Simulation summary

Within r²SCAN, NaNbAs2O7 (space group P1) is found to have an effective mass of holes at an angle of 10° to [101] of 2.1 m_0, an effective mass of holes at an angle of 13° to [110] of 5.9 m_0 and an effective mass of holes at an angle of 14° to [1−1−1] of 11 m_0.
orthorhombic LiCu3S2 (space group Ibam) was studied in r²SCAN, where its CBM effective mass equals 0.28 m_0.
orthorhombic Ba2MgIr2Ga (space group Ibam) was studied in r²SCAN, where its theoretical electronic band gap equals 0.0 eV.
Na3PdCr2Se6 (space group C2/m) was studied in r²SCAN, where its electron effective mass mn* (density of states) equals 1.7 m_0, its NC (300 K) equals 5.6e+19 per cm³, its energy separation to the next conduction band of the same spin equals 0.15 eV, its absolute energy difference between the majority- and minority-spin conduction band edges equals 0.01 eV, its mh* equals 1.4 m_0 and its valence band DOS mass equals 1.6 m_0.
SrPd3AgAu (space group P-6m2) was studied in r²SCAN, where its DOS(EF) (with SOC) equals 0.39 per eV per atom.
Within r2SCAN+rVV10, Sb2O2S (space group P21/m) is found to have a ⟨q_Bader⟩(Sb) of 1.68 e, a ⟨q_Bader⟩(O) of -1.28 e and a ⟨q_Bader⟩(S) of -0.80 e.
Within r2SCAN+rVV10, orthorhombic C6H6CuN5 (space group Pmmn) (remark: elastically unstable) is found to have a 11 component of the elastic stiffness tensor in Voigt notation of 32.5 GPa, a 12 component of the elastic stiffness tensor in Voigt notation of 6.0 GPa, a 13 component of the elastic stiffness tensor in Voigt notation of 7.1 GPa, a 22 component of the elastic stiffness tensor in Voigt notation of 19.3 GPa, a 23 component of the elastic stiffness tensor in Voigt notation of 14.0 GPa and a 33 component of the elastic stiffness tensor in Voigt notation of 21.3 GPa.
hexagonal La3Pd2PtSn3 (space group P-62m) was studied in r²SCAN, where its electric field gradient Vzz at La equals 3.40 ×10²¹ V/m², its EFG asymmetry (La) equals 0.70, its abs(CQ) for La equals 16.9 MHz, its highest-frequency La NQR line equals 3.43 MHz, its electric field gradient Vzz at Pd equals 15.9 ×10²¹ V/m² and its EFG asymmetry (Pd) equals 0.00.
In2BiTe (space group R-3m) was studied in r2SCAN+rVV10, where its ρλ figure of merit along the worst transport axis equals 18.1 ×10⁻¹⁶ Ω m².
Within r²SCAN, orthorhombic RhGeO4 (space group Cmmm) is found to have an enthalpy of formation of -1.3 eV per atom.
triclinic BaCu2SnSe3S (space group P1) was studied in r2SCAN+rVV10 shifted to the HSE06 gap, where its zero-frequency electronic refractive index equals 2.68, its electronic part of the relative permittivity (εel) equals 7.16, its n(589 nm) equals 3.18, its zero-frequency electronic birefringence Δn(0) equals 0.438, its birefringence at a wavelength of 589 nm equals 0.816 and its photon energy hν at the 1 per micron onset of direct absorption equals 1.79 eV.
Within r²SCAN, orthorhombic Pd5Al2Si (space group Pbam) is found to have an optical dielectric constant (real part, 633 nm) of -4.2 and an absorptive part ε2 of the complex permittivity for 633 nm light of 12.
Within r²SCAN, tetragonal CaPtAu2 (space group P4/mmm) is found to have an electric field gradient Vzz at Ca of 1.38 ×10²¹ V/m², an EFG asymmetry (Ca) of 0.00, an abs(CQ) for Ca of 1.36 MHz and a highest-frequency Ca NQR line of 0.291 MHz.
tetragonal TaNi9Si2 (space group P4/mmm) was studied in r²SCAN, where its lightness in the CIE L*a*b* color space equals 82, its colour parameter a* equals 1, its b* (CIELAB color) equals 4 and its chroma in the CIE L*a*b* colour space equals 5.
γ-Ag5Zn8 was studied in r²SCAN, where its atomic volume equals 15 Å³ per atom. As measured, Ag5Zn8 (I-43m) has a volume of 15.62 Å³/atom (diffraction).
monoclinic Rb2SrUTe4 (space group P2/m) was studied in r2SCAN+rVV10, where its CBM effective mass equals 3.40 m_0.
Li3MnN2 (space group Cmcm) was studied in r²SCAN, where its N(EF) equals 0.23 per eV per atom.
tetragonal RbLi2SbS4 (space group I-42m) was studied in HSE, where its theoretical electronic band gap equals 3.3 eV.
rhombohedral CaAl2GeO6 (space group R-3) was studied in r2SCAN shifted to the HSE06 gap, where its photon energy hν at the 1 per micron onset of direct absorption equals 6.72 eV, its theoretical absorption onset energy minus bandgap equals 0.11 eV, its photon energy hν at the 10 per micron onset of direct absorption equals 7.15 eV, its optical absorption coefficient for vertical transitions at a wavelength of 589 nm equals 0.00 per μm and its ideal solar cell efficiency for a 0.5 μm thick absorber with direct absorption only equals 0.0 %.
LaY3Ag4 (space group P4/mmm) was studied in r²SCAN, where its number of 5d electrons per lanthanum atom in filled states equals 2.5, its La 5d-band center vs. EF (occupied states) equals -1.85 eV, its number of 4f electrons per lanthanum atom in filled states equals 0.2, its La 4f-band center vs. EF (occupied states) equals -1.55 eV, its number of 4d electrons per yttrium atom in filled states equals 2.1 and its Y 4d-band center vs. EF (occupied states) equals -1.84 eV.
Within r²SCAN, cubic LuIn3 (space group Pm-3m) is found to have a rigidity modulus of 24.7 GPa, a Young's modulus of 65.4 GPa, a Poisson ratio (ν) of 0.33, a density ρ of 9.09 g/cm^3, an inverse volume compressibility of 62.4 GPa and an AU of 0.02.
monoclinic Ni8Ge2Sb (space group C2/m) was studied in r²SCAN, where its N(EF) equals 0.64 per eV per atom.
orthorhombic SrHgSnS4 (space group Ama2) was studied in r2SCAN+rVV10, where its ⟨q_Bader⟩(Sr) equals 1.59 e, its ⟨q_Bader⟩(Hg) equals 0.60 e, its ⟨q_Bader⟩(Sn) equals 1.60 e and its ⟨q_Bader⟩(S) equals -0.95 e.
TiCrMn (space group Imma) was studied in r²SCAN, where its 11 component of the elastic stiffness tensor in Voigt notation equals 263 GPa, its 12 component of the elastic stiffness tensor in Voigt notation equals 65.9 GPa, its 13 component of the elastic stiffness tensor in Voigt notation equals 120 GPa, its 22 component of the elastic stiffness tensor in Voigt notation equals 280 GPa, its 23 component of the elastic stiffness tensor in Voigt notation equals 59.3 GPa and its 33 component of the elastic stiffness tensor in Voigt notation equals 234 GPa.